Simulation summary

## γ-AlH3 (010) surface, 7.4 Å slab
r2SCAN meta-GGA results
calculated lowest direct band-gap energy E_dir: 3.547 eV
expt.: bulk AlH3 (R-3c): optical gap = 3.72 eV (powder, UV-vis diffuse reflectance absorption edge)

## AgTaO3 in R-3c, (11-20) surface, 8.2 Å film
PBE0@PBE results
calculated lowest direct band-gap energy E_dir: 4.349 eV

## ordered Ga0.4Al0.6As, (100) surface slab, slab thickness ca. 8 Å, Miller indices {110} in the underlying cubic lattice, Sb substitution at the outermost As positions
r2SCAN meta-GGA results
calculated lowest direct band-gap energy E_dir: 0.836 eV

## As2Se3 in P21/c
HSEsol results
calculated lowest direct band-gap energy E_dir: 1.796 eV
expt.: As2Se3 (phase not stated): smallest direct gap = 2.0 eV (single crystal, 300 K, optical absorption)

## HgSO4 in Pmn21, ultrathin sheet, 1L
PBE+D3(BJ) results
calculated lowest direct band-gap energy E_dir: 2.323 eV

## cubic CaF2 (311) surface, 9.7 Å slab
HSE06@PBE results
calculated lowest direct band-gap energy E_dir: 7.978 eV
expt.: bulk CaF2 (Fm-3m): smallest direct gap = 12.1 eV (far-UV reflectance)

## Cd2HgSeTe2 (11-20) surface in P3m1, 4.5 Å slab
r2SCAN meta-GGA results
calculated lowest direct band-gap energy E_dir: 1.913 eV

## As2S3 in P21/c, ultrathin sheet, 2-layer slab
DFT-LDA results
calculated lowest direct band-gap energy E_dir: 1.833 eV
expt.: bulk As2S3 (phase not stated): smallest direct gap = 2.9 eV (single crystal, optical absorption and reflectivity)

## matlockite PbFCl (100) surface, 10.2 Å slab
HSE06@PBE results
calculated lowest direct band-gap energy E_dir: 4.631 eV
expt.: bulk PbFCl (P4/nmm): band gap = 5.2 eV (single crystal, reflection spectroscopy)

## dreyerite (BiVO4), (110)-oriented surface, 7.8 Å slab
vdW-DF results
calculated lowest direct band-gap energy E_dir: 2.188 eV

## SnSb2Te4 in R-3m, ultrathin sheet, 1L
HSEsol results
calculated lowest direct band-gap energy E_dir: 0.986 eV

## In2NP (11-20) surface in P3m1, 5.8 Å slab
HSE03 results
calculated lowest direct band-gap energy E_dir: 1.263 eV

## ordered HgS0.5Se0.5 (11-20) surface in P3m1, 4.3 Å slab
HSEsol results
calculated lowest direct band-gap energy E_dir: 2.236 eV

## GaTe in R3m, sheet, 2 layers
r2SCAN+D3(BJ) results
calculated lowest direct band-gap energy E_dir: 1.705 eV
expt.: GaTe (P63/mmc): smallest direct gap = 1.45 eV (film, optical transmission)

## SnBiSbTe4 in R3m, sheet, 1 layer
SCAN results
calculated lowest direct band-gap energy E_dir: 0.838 eV

## B8 MgTe (10-10) surface, 10.9 Å slab
DFT (PBEsol) results
calculated lowest direct band-gap energy E_dir: 1.627 eV
expt.: bulk MgTe (F-43m): band gap = 3.6 eV

## ordered GaTe0.5Se0.5 in P3m1, ultrathin sheet, 4-layer slab
PBE+D3(BJ) results
calculated lowest direct band-gap energy E_dir: 0.444 eV
expt.: GaTe0.5Se0.5 (alloy, monoclinic, C2/m): band gap = 1.8 eV (nanostructure, photoluminescence)

## Ge2SiH, ultrathin sheet, outermost H replaced by F
HSE06 hybrid DFT results
calculated lowest direct band-gap energy E_dir: 1.399 eV

## HfZrTi2O8 in I-4m2
DFT (PBE) results
calculated lowest direct band-gap energy E_dir: 3.419 eV

## TiSn2S3Se3 in R3, ultrathin sheet, 1L
HSE06 hybrid DFT results
calculated lowest direct band-gap energy E_dir: 1.362 eV

## rucklidgeite (PbBi2Te4), ultrathin sheet, 2-layer slab
BLYP results
calculated lowest direct band-gap energy E_dir: 0.649 eV

## HgZnSeTe (11-20) surface in P3m1, 12.9 Å slab
HSE03 results
calculated lowest direct band-gap energy E_dir: 1.260 eV

## wurtzite Si0.5Ge0.5 (11-20) surface, H-passivated thin film, t = 7.8 Å
DFT (PBEsol) results
calculated lowest direct band-gap energy E_dir: 2.066 eV

## Ge4H, ultrathin sheet, outermost H replaced by Br
HSE06 hybrid DFT results
calculated lowest direct band-gap energy E_dir: 0.679 eV

## AlB2N3 in Cm, (010) surface, 7.9 Å film
DFT-LDA results
calculated lowest direct band-gap energy E_dir: 2.549 eV

## HfSn2Se6 in C2/m
HSE06@PBE results
calculated lowest direct band-gap energy E_dir: 1.125 eV

## Si3GeSn2 in Imm2
revPBE results
calculated lowest direct band-gap energy E_dir: 0.245 eV

## InGaAs2 in P3m1
HSE06 hybrid DFT results
calculated lowest direct band-gap energy E_dir: 0.471 eV
expt.: Ga0.5In0.5As (alloy, F-43m): band gap = 0.72 eV (polycrystal, 300 K, direct, n = 5e16 to 2.5e18 cm-3, photoconductivity)

## Ag2LiCl2Br (11-20) surface in P3m1, 7.7 Å slab
PBE+D3 results
calculated lowest direct band-gap energy E_dir: 2.285 eV

## GeSb2STe3 in R3m, ultrathin sheet, 2-layer slab
DFT-LDA results
remark: doubtful: the gap is so narrow that the bands may be crossed or inverted
calculated lowest direct band-gap energy E_dir: 0.178 eV

## KAlMo2O8 in P-3m1, (10-10) surface, 4.9 Å film
HSE06@PBE results
calculated lowest direct band-gap energy E_dir: 2.148 eV

## ordered Mg0.5Zn0.5Se (10-10) surface in P63mc, 7.1 Å slab
HSE06 hybrid DFT results
calculated lowest direct band-gap energy E_dir: 2.621 eV